| crystal | symmetry | system | measured | functional | remark | result |
|---|---|---|---|---|---|---|
| Lu | P63/mmc | +1.5% uniaxial strain along [11-20] | unstrained Lu (cph, P63/mmc): a = 3.5, c = 5.55 Å; unstrained Lu (hcp, P63/mmc): density 9.74 g/cm³ (298 K) | r2SCAN | - | lattice constant c 5.439 Å; density 9.940 g/cm³; mean distance to the nearest neighbour 3.396 Å; shortest distance from Lu to its first shell of neighbours 3.396 Å; longest distance from Lu to its first shell of neighbours 3.557 Å; mean transverse strain -0.341 % |
| Ba4SbBr5 | C2/m | - | - | PBEsol | - | volume 38.9 Å³/atom |
| Ta2Nb2Ru5Co | Cm | Cm order with 60% unlike pairs | - | HSE06 | - | density of states within about 0.4 eV of the Fermi level 0.317 states/eV per atom |
| Pb3AsO4F3 | P1 | - | - | SevenNet-0 (machine-learned potential) | - | shear modulus (Hill average) 8.79 GPa; Young's modulus (Hill average) 21.30 GPa; Poisson's ratio (Hill average) 0.212; longitudinal speed of sound in a polycrystal 1.995 km/s; transverse speed of sound in a polycrystal 1.206 km/s; elastic Debye temperature 145.2 K |
| CuBC$_{4}$N$_{4}$ (copper(I) tetracyanoborate) | P-43m | +2% biaxial strain in (110), no Poisson relaxation | - | HSE06 | - | mean distance to the nearest neighbour 1.285 Å; shortest distance from C to its first shell of neighbours 1.153 Å; longest distance from C to its first shell of neighbours 1.154 Å |
| NiIr$_{2}$Se$_{4}$ | C2/m | -2.4% [001] uniaxial strain, lateral dimensions fixed | - | HSE06 | - | computed band gap 0.00 eV |
| CuAu-type copper indium sulfide | - | (001) biaxial strain, ε = +1.6% | - | PBEsol | - | energy relative to the unstrained cell 2.276 meV/atom; mean in-plane stress, positive in tension 1.189 GPa |
| Mn$_{2}$Ag$_{2}$AsS$_{6}$ | C2 | - | - | HSE06 | doubtful: the cells may differ in a second way, such as a distortion that only some of them made, so their differences needn't come from the stated change | magnetic moment 0.64 μB/atom |
| CsRbAgBi | P2$_{1}$/m | - | - | HSE06 | - | computed smallest direct gap 1.293 eV; shear modulus (Hill average) 6.16 GPa; Young's modulus (Hill average) 16.05 GPa; Poisson's ratio (Hill average) 0.303; longitudinal speed of sound in a polycrystal 2.049 km/s; transverse speed of sound in a polycrystal 1.090 km/s |
| B$_{6}$As$_{5}$Sb | Cm | (001) biaxial strain, ε = +1% | - | HSE06 | - | volume 14.5 Å³/atom |
| GaAl2N3 | Imm2 | - | GaAl2N3 (alloy, P63mc): refractive index 2.211 (film, along c, prism coupling at 632.8 nm) | HSE06 | - | onset of strong absorption (10 per μm) 5.487 eV; reflectance at 589 nm 12.62 %; refractive index at 589 nm 2.102; extinction coefficient at 589 nm 0.000; refractive index at 193 nm 2.640; extinction coefficient at 193 nm 0.271 |
| Ba4ZrTaRu2O12 | R-3m | - | - | r2SCAN | - | density of states within about 0.4 eV of the Fermi level 0.225 states/eV per atom; spin polarisation near the Fermi level -99.10 %; largest spin moment on one atom 0.950 μB |
| Sr$_{2}$Ca$_{2}$PBiO | I4mm | - | - | r2SCAN | - | volume 26.4 Å³/atom |
| ordered Zn$_{4}$Al$_{0.5}$Ga$_{0.5}$ | C2/m | (001) biaxial strain, ε = -1.5% | - | r2SCAN-L | - | density of states within about 0.2 eV of the Fermi level 0.301 states/eV per atom |
| TiCo2Al5 | I4/mmm | - | - | r2SCAN | - | volume 13.5 Å³/atom |
| CaNi$_{2}$Pd$_{2}$Pb$_{6}$ | Amm2 | - | - | HSE06 | - | density of states within about 0.4 eV of the Fermi level 0.431 states/eV per atom |